First-principles data

compound, symmetry, case, theory, calculated Eg^dir [eV], experiment
AlIn3P3As, R3m, -, r2SCAN, 1.389, -
ZrKCs2OH5, I4mm, uniaxial strain ε = -1% along [100], DD-RSH-CAM+SOC, 5.339, -
WCaBa2O6, C2/m, "ε = +2% along [001], all other strain components zero", DD-r²SCANH, 5.274, "unstrained WCaBa2O6 (I4/m): optical gap = 3.6 eV (at room temperature, from the onset of optical absorption)"
Ga2BP3, I-4m2, using the Al2BP3 cell parameters, LAK, 1.287, -
AlPS3Se, P1, (001) in-plane biaxial strain of -0.8%, HSE06, 3.242, -
Ge2Sn4Se5Te, P3m1, -, HSE06, 0.521, -
Ca3MgO4, Cmmm, +0.8% uniaxial strain along [001], HSE06, 5.611, -
orthorhombic BaSi2, Pnma, uniaxial strain ε = +1% along [001], HSE06, 1.486, "BaSi2 (Pnma): smallest direct gap = 1.39 eV (film, 500 nm, 295 K, direct absorption edge from photocurrent spectrum)"